DFT results

- CuAs11S12Br12 (space group P1, #1): HSE06+D3 (remark: the magnetic order is undecided) highest magnetic moment on any atom 0.51 μ_B, μ_0M_s 0.03 T
- Cr2Mo3O12 (chromium molybdenum oxide) (space group R-3c, #167): r²SCAN+U highest magnetic moment on any atom 2.36 μ_B, μ_0M_s 0.00 T, ferromagnetic stabilization energy relative to the lowest competing magnetic order -10 meV per magnetic atom
- Er8WMo7O24 (erbium tungsten molybdenum oxide) (space group P2_1/c, #14): r²SCAN+U (remark: 4f moments left out) highest magnetic moment on any atom 1.68 μ_B, μ_0M_s 0.00 T, ferromagnetic stabilization energy relative to the lowest competing magnetic order -54 meV per magnetic atom
- Rb2NaFeF6 (space group Fm-3m): r²SCAN+U highest magnetic moment on any atom 4.09 μ_B, μ_0M_s 0.00 T, ferromagnetic stabilization energy relative to the lowest competing magnetic order -1 meV per magnetic atom
- CoN (space group P42/mnm): DFT (r2SCAN) highest magnetic moment on any atom 1.45 μ_B, μ_0M_s 0.00 T, unsigned degree of spin polarisation at EF 0.00 %, ferromagnetic stabilization energy relative to the lowest competing magnetic order -77 meV per magnetic atom
- Na11TlRh6F36 (sodium thallium rhodium fluoride) (space group P3, #143): DFT (r2SCAN) (remark: the magnetic order is undecided) highest magnetic moment on any atom 0.56 μ_B, μ_0M_s 0.03 T, ferromagnetic stabilization energy relative to the lowest competing magnetic order 0.0 meV per magnetic atom
- Ge23WN32 (space group R-3m, #166): DFT (r2SCAN) highest magnetic moment on any atom 0.85 μ_B, μ_0M_s 0.00 T, ferromagnetic stabilization energy relative to the lowest competing magnetic order -2 meV per magnetic atom
- Au6AlS2 (space group P21/m): DFT (r2SCAN) (remark: the magnetic order is undecided) highest magnetic moment on any atom 0.07 μ_B, μ_0M_s 0.01 T, unsigned degree of spin polarisation at EF 19 %
- Mn2GeO6 (space group Pbcn, #60): DFT (r2SCAN) highest magnetic moment on any atom 2.40 μ_B, μ_0M_s 0.00 T, ferromagnetic stabilization energy relative to the lowest competing magnetic order -24 meV per magnetic atom
- Sr2Sc7Hf2In3C3O2 (space group Pmm2, #25): DFT (r2SCAN) (remark: the magnetic order is undecided) highest magnetic moment on any atom 0.05 μ_B, μ_0M_s 0.01 T, unsigned degree of spin polarisation at EF 13 %
- Gd2B5 (gadolinium boride) (space group P2_1/c, #14): DFT (r2SCAN) highest magnetic moment on any atom 7.03 μ_B, μ_0M_s 0.00 T, unsigned degree of spin polarisation at EF 0.00 %, ferromagnetic stabilization energy relative to the lowest competing magnetic order -10 meV per magnetic atom
- GaCr8Te16 (space group P-3m1): r²SCAN+rVV10 highest magnetic moment on any atom 3.09 μ_B, μ_0M_s 0.00 T, unsigned degree of spin polarisation at EF 0.00 %, ferromagnetic stabilization energy relative to the lowest competing magnetic order -5 meV per magnetic atom
- Ca3CrO5 (calcium chromium oxide) (space group P4/nmm, #129): r²SCAN+U (remark: the magnetic order is undecided) highest magnetic moment on any atom 1.52 μ_B, μ_0M_s 0.00 T, ferromagnetic stabilization energy relative to the lowest competing magnetic order -1 meV per magnetic atom
- Co-Pd compound CoPd (space group P-3m1, #164): DFT (r2SCAN) (remark: the magnetic order is undecided) highest magnetic moment on any atom 2.10 μ_B, μ_0M_s 1.02 T, unsigned degree of spin polarisation at EF 65 %, ferromagnetic stabilization energy relative to the lowest competing magnetic order 4 meV per magnetic atom [measured: CoPd (phase not stated): ordered moment = 1.97 μB (for Co, neutron diffraction), saturation moment per atom = 1.16 μB]
- Li3As4O12 (space group P-1, #2): DFT (r2SCAN) (remark: the magnetic order is undecided) highest magnetic moment on any atom 0.40 μ_B, μ_0M_s 0.06 T, ferromagnetic stabilization energy relative to the lowest competing magnetic order 0.0 meV per magnetic atom
- Na2Mg2NiAl22Ti2O41 (space group C2/m, #12): DFT (r2SCAN) highest magnetic moment on any atom 1.62 μ_B, μ_0M_s 0.00 T, ferromagnetic stabilization energy relative to the lowest competing magnetic order -8 meV per magnetic atom
- MgGeTa2Mo2O12 (space group Cmmm): r²SCAN+rVV10 highest magnetic moment on any atom 0.54 μ_B, μ_0M_s 0.00 T, ferromagnetic stabilization energy relative to the lowest competing magnetic order -55 meV per magnetic atom
- Rh-Fe-In compound Rh2FeIn (space group Fm-3m, #225): DFT (r2SCAN) highest magnetic moment on any atom 3.49 μ_B, μ_0M_s 0.88 T, unsigned degree of spin polarisation at EF 62 %, ferromagnetic stabilization energy relative to the lowest competing magnetic order 111 meV per magnetic atom
- FeNiP (iron nickel phosphide) (space group P-62m, #189): DFT (r2SCAN) highest magnetic moment on any atom 2.63 μ_B, μ_0M_s 0.00 T, unsigned degree of spin polarisation at EF 0.00 %, ferromagnetic stabilization energy relative to the lowest competing magnetic order -65 meV per magnetic atom
- Ba4Pu2HfO10 (barium plutonium hafnium oxide) (space group P2_1/c, #14): r²SCAN+rVV10 (remark: the magnetic order is undecided) highest magnetic moment on any atom 3.51 μ_B, μ_0M_s 0.00 T, ferromagnetic stabilization energy relative to the lowest competing magnetic order 0.0 meV per magnetic atom
- LiRh2O4 (lithium rhodium oxide) (space group P2_1/c, #14): DFT (r2SCAN) highest magnetic moment on any atom 0.25 μ_B, μ_0M_s 0.00 T, ferromagnetic stabilization energy relative to the lowest competing magnetic order -2 meV per magnetic atom
- Co-Au compound Co8Au (space group I4/mmm, #139): DFT (r2SCAN) highest magnetic moment on any atom 1.97 μ_B, μ_0M_s 1.66 T, unsigned degree of spin polarisation at EF 62 %, ferromagnetic stabilization energy relative to the lowest competing magnetic order 250 meV per magnetic atom
- SrVSi2O6 (space group C2/c, #15): r²SCAN+U highest magnetic moment on any atom 2.26 μ_B, μ_0M_s 0.00 T, ferromagnetic stabilization energy relative to the lowest competing magnetic order -37.8 meV per magnetic atom
- Mg2RhTe3 (space group P63/mmc): DFT (r2SCAN) highest magnetic moment on any atom 0.58 μ_B, μ_0M_s 0.08 T, unsigned degree of spin polarisation at EF 80 %, ferromagnetic stabilization energy relative to the lowest competing magnetic order 5 meV per magnetic atom
- tetragonal Fe2B (space group I4/mcm, #140): DFT (r2SCAN) highest magnetic moment on any atom 2.45 μ_B, μ_0M_s 1.97 T, unsigned degree of spin polarisation at EF 58 %, ferromagnetic stabilization energy relative to the lowest competing magnetic order 164 meV per magnetic atom [measured: ordered moment = 1.9 μB (tetragonal CuAl2-type, for Fe), saturation magnetisation = 1.51 T (293 K)]
- Fe7CoN2 (iron cobalt nitride) (space group Fm-3m, #225): DFT (r2SCAN) highest magnetic moment on any atom 3.12 μ_B, μ_0M_s 2.25 T, unsigned degree of spin polarisation at EF 76 %, ferromagnetic stabilization energy relative to the lowest competing magnetic order 78 meV per magnetic atom
- MnW6O12 (manganese tungsten oxide) (space group R-3, #148): DFT (r2SCAN) (remark: the magnetic order is undecided) highest magnetic moment on any atom 4.12 μ_B, μ_0M_s 0.25 T, ferromagnetic stabilization energy relative to the lowest competing magnetic order -4 meV per magnetic atom
- MnSnTe2 (manganese tin telluride) (space group R-3m, #166): r²SCAN+rVV10 highest magnetic moment on any atom 4.45 μ_B, μ_0M_s 0.00 T, unsigned degree of spin polarisation at EF 0.00 %, ferromagnetic stabilization energy relative to the lowest competing magnetic order -20.8 meV per magnetic atom
- Fe4AlSi (iron aluminum silicide) (space group P3m1, #156): DFT (r2SCAN) highest magnetic moment on any atom 2.74 μ_B, μ_0M_s 1.45 T, unsigned degree of spin polarisation at EF 43 %, ferromagnetic stabilization energy relative to the lowest competing magnetic order 8 meV per magnetic atom
- Ca3MnFe12Ti16O48 (space group Fmm2): r²SCAN+U (remark: the magnetic order is undecided) highest magnetic moment on any atom 4.31 μ_B, μ_0M_s 0.38 T, ferromagnetic stabilization energy relative to the lowest competing magnetic order -3 meV per magnetic atom
- YMg4Te6 (yttrium magnesium telluride) (space group P-3m1, #164): DFT (r2SCAN) (remark: the magnetic order is undecided) highest magnetic moment on any atom 0.22 μ_B, μ_0M_s 0.03 T, unsigned degree of spin polarisation at EF 8 %, ferromagnetic stabilization energy relative to the lowest competing magnetic order 0.0 meV per magnetic atom
- Mn-Fe-Ga compound MnFe4Ga (space group P-1, #2): DFT (r2SCAN) highest magnetic moment on any atom 3.44 μ_B, μ_0M_s 2.16 T, unsigned degree of spin polarisation at EF 41 %, ferromagnetic stabilization energy relative to the lowest competing magnetic order 58 meV per magnetic atom